formula	space group	case	functional	remark	result	observed
TiSi4C5	P3m1	-	PET-OMat-S (machine-learned potential)	without LO-TO splitting	top optical phonon 871 cm-1	-
ZrNbN2	P-6m2	+1.5% uniaxial strain along [11-20]	PET-OMat-S (machine-learned potential)	-	energy relative to the unstrained cell 3.076 meV/atom; uniaxial stress, positive in tension 5.937 GPa	-
hexagonal BiInAu3Ag	P-6m2, No. 187	-	PBE	-	density of states within about 0.2 eV of the Fermi level 0.362 states/eV per atom	-
ReSTe	R3m	-	r2SCAN+rVV10	-	density of states within about 0.2 eV of the Fermi level 0.790 states/eV per atom; mean Fermi velocity 2.897 10⁵ m/s; shear modulus (Hill average) 19.54 GPa; Young's modulus (Hill average) 51.33 GPa; elastic constant C11 115.5 GPa; elastic constant C12 22.53 GPa	-
SnYSbTe4	-	sheet, on the lattice of SnBiSbTe4	PBEsol+SOC	doubtful	ionization energy 5.76 eV	-
monoclinic Cd4CaBaSb4	P2/m, No. 10	+4.5% uniaxial strain along [010]	PBE	-	energy relative to the unstrained cell 10.25 meV/atom; uniaxial stress, positive in tension 2.299 GPa	-
VNb2TaO8	Cmm2	-	LAK	doubtful: it includes the strain energy of another functional's geometry	energy of formation -2.89 eV/atom	-
orthorhombic Ga2Tl2SeTe3	Fmm2, No. 42	-	HSE06	doubtful: the k-points may have missed a band edge, or a crossing of bands	computed band gap 0.71 eV	-
ZnSO4	Pnma	-	LDA	-	computed band gap 3.58 eV	-
cubic Cu2O	Pn-3m, No. 224	+4.5% shear strain between [001] and [110]	PBE	-	computed band gap 0.43 eV	unstrained Cu2O (Pn-3m): band gap 2.2 eV (direct)
Li2Pd2PtSN8	C2/m	-	PW91	-	computed band gap 0.00 eV	-
hexagonal SnBaS3	P63/mmc, No. 194	-	PBE	-	lowest optical phonon at the zone centre (negative if imaginary) -67.34 cm⁻¹	-
MgHg2ZnTe4	Pmm2	-	PBE	doubtful: it includes the strain energy of another functional's geometry	energy of formation -0.41 eV/atom	-
Y2GeSiO7	Cm	+2% uniaxial strain along [001]	PBEsol	-	volume 13.6 Å³/atom	-
In2ScAlN4	Cm	-2% uniaxial strain along [100]	r2SCAN+rVV10	-	volume 13.7 Å³/atom	-
Bi2RuLaO6	R3	-	MACE-MPA-0 (machine-learned potential)	-	shear modulus (Hill average) 17.03 GPa; Young's modulus (Hill average) 48.08 GPa; elastic constant C11 121.2 GPa; elastic constant C12 100.4 GPa; elastic constant C13 68.67 GPa; elastic constant C33 108.8 GPa	-
tetragonal SnTlLiAs2	P-4m2, No. 115	-	MACE-MPA-0 (machine-learned potential)	-	energy of formation -0.17 eV/atom	-
triclinic MoWTeSe3	P1, No. 1	+2% uniaxial strain along [001], other dimensions held	r2SCAN+rVV10	-	mean distance to the nearest neighbour 2.567 Å; shortest distance from Se to its first shell of neighbours 2.536 Å; longest distance from Se to its first shell of neighbours 2.558 Å	-
ZrSi2O6	C222	on the lattice of GeSi2O6	PBE	doubtful	hole mass (harmonic mean over directions) 2.037 m_e	-
tetragonal NiIr2Si6	I4/mmm, No. 139	-	r2SCAN	-	volume 14.5 Å³/atom	-
orthorhombic Sn2GeSiO8	Imm2, No. 44	-	PBE	-	volume 10.8 Å³/atom	-
rhombohedral ordered AlAs0.5Sb0.5	R3m, No. 160	+0.8% biaxial strain in the (10-10) plane	revPBE+D3(BJ)	-	lowest optical phonon at the zone centre (negative if imaginary) 58.14 cm⁻¹	-
cubic ZrSrO3	Pm-3m, No. 221	at 5 GPa, started as Pm-3m	GW (G₀W₀@LDA)	-	computed smallest direct gap 5.557 eV	-
CdI2-type MgBr2	-	-	r2SCAN+D3(BJ)	-	elastic constant C33 24.18 GPa; elastic constant C44 6.47 GPa; Poisson's ratio (Hill average) 0.247	-
tetragonal CsO2	-	at 2 GPa	r2SCAN	-	density of states within about 0.2 eV of the Fermi level 2.193 states/eV per atom; mean Fermi velocity 1.022 10⁵ m/s	-
TiNbS4	-	sheet, on the lattice of CoNbS4	PBE	-	net moment 0.07 μB/atom	-
sinoite (Si2N2O)	-	+1.2% biaxial strain in the (010) plane	PBEsol	-	lattice constant a 9.038 Å; lattice constant b 5.488 Å; lattice constant c 4.926 Å; density 2.723 g/cm³; mean distance to the nearest neighbour 1.678 Å; shortest distance from Si to its first shell of neighbours 1.640 Å	Si2N2O (Cmc21): a = 8.843, b = 5.473, c = 4.835 Å (diffraction, on the paper's own axes); unstrained Si2N2O (sinoite, Cmc21): density 2.84 g/cm³ (calculated from X-ray cell)
Ga4Te2SeS	P3m1	-	vdW-DF-C09	doubtful: the gap is so narrow that the bands may be crossed or inverted	computed band gap 0.13 eV	-
hexagonal CdS	P63mc, No. 186	on the lattice of CdSe	PBEsol	-	lowest optical phonon at the zone centre (negative if imaginary) 47.22 cm⁻¹	-
trigonal Sn3SiGe5C9	P31m, No. 157	-2% biaxial strain in the (0001) plane	PBEsol	-	mean electron mass 0.32 m_e	-
orthorhombic Au4Li12SO11	Amm2, No. 38	+0.75% uniaxial strain along [010]	PBE0@PBE	doubtful: the step to a band edge, which was taken from another method's bands, may not hold here	computed band gap 3.54 eV	-
ZrSrTe6	-	free-standing 2D crystal, +1.2% biaxial strain in its plane	MACE-MPA-0 (machine-learned potential)	-	energy relative to the unstrained cell 2.975 meV/atom; mean in-plane stress, positive in tension 1.633 N/m	-